{"compound": "GaAl3SbPAs2", "space_group": "Imm2, orthorhombic", "system": "Imm2 ordering, 100% unlike pairs", "method": "r²SCAN", "mean electron mass [m_e]": 0.17}
{"compound": "Ni2Cu4Al7Sn", "space_group": "Pm, monoclinic", "method": "PBEsol", "energy of formation [eV/atom]": -0.24}
{"compound": "YCo5", "space_group": "P6/mmm, hexagonal", "method": "PBEsol", "net moment [μB/atom]": 1.14, "observed": "saturation moment per atom 1.388 μB"}
{"compound": "scandium sesquisulfide (Sc2S3)", "space_group": "Fddd, orthorhombic", "system": "+2.4% biaxial strain parallel to (001), zero out-of-plane strain", "method": "r²SCAN", "calculated band gap [eV]": 1.45, "observed": "unstrained Sc2S3 (Fddd): band gap 2.8 eV"}
{"compound": "CaSb2O4", "space_group": "I4/mmm, tetragonal", "system": "lattice fixed to that of CaIn2O4", "method": "SCAN", "calculated smallest direct gap [eV]": 1.911}
{"compound": "CoPd2NiSi4", "space_group": "Pm, monoclinic", "method": "MACE-MPA-0 (machine-learned potential)", "shear modulus (Hill average) [GPa]": 65.77, "Young's modulus (Hill average) [GPa]": 173.9, "Poisson's ratio (Hill average)": 0.322, "longitudinal speed of sound in a polycrystal [km/s]": 6.022, "transverse speed of sound in a polycrystal [km/s]": 3.087, "elastic Debye temperature [K]": 434.3}
{"compound": "Ga2Se3S2", "space_group": "Cm, monoclinic", "method": "r2SCAN+D3(BJ)", "mean distance from the Ga site to its 4 nearest neighbours [Å]": 2.381}
{"compound": "SrCu2GeTe4", "space_group": "I-42m, tetragonal", "method": "PBEsol", "energy of formation [eV/atom]": -0.36}
{"compound": "Rb2GeClBr5", "space_group": "I4mm, tetragonal", "system": "+2.4% (001) biaxial strain", "method": "PBEsol", "mean electron mass [m_e]": 0.35}
{"compound": "PrMnSi", "space_group": "P4/nmm, tetragonal", "method": "r2SCAN+SOC", "remark": "4f moments left out", "density of states within about 0.2 eV of the Fermi level [states/eV per atom]": 0.728, "largest spin moment on one atom [μB]": 2.246, "largest orbital moment on one atom, in size [μB]": 0.007, "observed": "PrMnSi (Pmmn): ordered moment 2.86 μB (for Mn, 2 K, neutron powder diffraction)"}
{"compound": "Cu3Ag2Sn", "space_group": "Amm2, orthorhombic", "method": "r²SCAN", "lattice constant a [Å]": 3.970, "lattice constant b [Å]": 4.011, "lattice constant c [Å]": 11.51, "density [g/cm³]": 9.516, "mean distance to the nearest neighbour [Å]": 2.651, "shortest distance from Cu to its first shell of neighbours [Å]": 2.592}
{"compound": "Ca2Pt2Li", "space_group": "Immm, orthorhombic", "method": "PBEsol", "lowest optical phonon at the zone centre (negative if imaginary) [cm⁻¹]": 88.67}
{"compound": "Ca2Y2O4IBr", "space_group": "P4mm", "method": "PBEsol", "volume [Å³/atom]": 19.9}
{"compound": "Cd2GeSiN4", "space_group": "I-4, tetragonal", "method": "PBEsol", "volume [Å³/atom]": 12.4}
{"compound": "C2H7NS", "space_group": "Cc, monoclinic", "system": "at a pressure of 3 GPa", "method": "SCAN", "calculated band gap [eV]": 4.23}
{"compound": "CoSi2", "space_group": "Pnnm", "method": "HSEsol", "density of states within about 0.2 eV of the Fermi level [states/eV per atom]": 0.211}
{"compound": "CmS2", "space_group": "P21/m, monoclinic", "system": "-1.6% [001] uniaxial strain", "method": "PBEsol+D4", "volume [Å³/atom]": 18.7}
{"compound": "PbH3Cl", "space_group": "Cmc21, orthorhombic", "method": "HSE06+D3", "volume [Å³/atom]": 19.0}
{"compound": "Mo2SSe3", "space_group": "Cm, monoclinic", "method": "r2SCAN+rVV10", "remark": "doubtful: it includes the strain energy of another functional's geometry", "energy relative to the P21/m order [meV/atom]": 3.746}
{"compound": "Mg2FeIr4Ge3", "space_group": "P-4m2, tetragonal", "method": "PET-OMat-S (machine-learned potential)", "volume [Å³/atom]": 17.1}
{"compound": "Sn7Ge5", "space_group": "Cm, monoclinic", "method": "GFN1-xTB (tight binding)", "remark": "doubtful: it relaxed to a cell whose proportions differ from the given one's by over 8%", "lowest optical phonon at the zone centre (negative if imaginary) [cm⁻¹]": -115.5}
{"compound": "Sr2BaPBi", "space_group": "P4/mmm, tetragonal", "method": "AM05", "calculated band gap [eV]": 0.00}
{"compound": "VS2H", "space_group": "R3m", "system": "+2% uniaxial strain along [1-100]", "method": "HSE06+D3", "calculated band gap [eV]": 1.66}
{"compound": "Pb3Si3N8", "space_group": "P-6, hexagonal", "system": "-1.6% (0001) biaxial strain", "method": "HSE06", "volume [Å³/atom]": 13.4}